First-principles data

r2SCAN+rVV10 gives TaNbMoBAs (Cmcm) a crystal density of 10.39 g/cm3, an energy above the lowest-energy combination of other phases of 145 meV atom⁻¹, an E_coh of 6.63 eV per atom and a total DOS at the Fermi energy of 0.24 per eV per atom.

DFT-r2SCAN gives MgGa2SnN4 (magnesium gallium tin nitride) (P-421c) a crystal density of 5.57 g/cm3, an energy above the lowest-energy combination of other phases of 67 meV atom⁻¹ and an E_coh of 4.24 eV per atom.

r2SCAN+rVV10 gives the (2-1-12) face of TlSiAsO6 (P312) (remark: about 0.5 eV less on a face of like energy) an ionization potential (semilocal DFT) of 8.40 eV and a CBM depth below vacuum (semi-local functional) of 6.40 eV.

DFT-r2SCAN predicts that TlY3F10 (thallium yttrium fluoride) (Fm-3m) has a bulk elastic modulus of 97 GPa.

DFT-r2SCAN gives Ba23Pb(BO3)8P8 (P3m1) an atomic volume of 22.3 Å^3/atom.

DFT-r2SCAN gives BeCoAlO4 (beryllium cobalt aluminum oxide) (P4122) a bulk elastic modulus of 237 GPa.

DFT-r2SCAN predicts that HfTiNbSnB5 (P-6m2) has a formation energy from the elements of -0.83 eV per atom.

Experimentally, LaCuSi (P63/mmc) has a volume of 21.41 Å³/atom (diffraction). DFT-r2SCAN gives LaCuSi (lanthanum copper silicide) (P63/mmc) an atomic volume of 21.5 Å^3/atom.

r2SCAN+rVV10 predicts that Rb2LiPtF5 (P4/mmm) has a formation energy from the elements of -2.50 eV per atom.

r2SCANh gives Bi2MnO4 (bismuth manganese oxide) (P42/mbc) a calculated bandgap energy of 1.89 eV.

r2SCAN+rVV10 predicts that Bi12HfO20 (bismuth hafnium oxide) (I23) has a formation energy from the elements of -1.55 eV per atom.

r2SCAN+rVV10 gives the (20-23) surface of AuHg2 (P63/mmc) (remark: perhaps lowered by a distortion) a specific surface energy of 0.52 J/m^2.

r2SCAN+D4 predicts that GeAs2Te4 (R-3m) has a net spin moment of 0.00 Bohr magnetons per atom.

In experiments on SrCN2 (R-3m), the volume is 17.12 Å³/atom (293 K, diffraction). HSEsol predicts that strontium carbodiimide (I4/mcm) has an atomic volume of 13.5 Å^3/atom.

DFT-r2SCAN predicts that BaSr2Nb6F20 (barium strontium niobium fluoride) (P21/m) has an atomic volume of 16.0 Å^3/atom.

DFT-r2SCAN predicts that Mg2Ti3O8 (magnesium titanium oxide) (P63mc) has a formation energy from the elements of -3.23 eV per atom.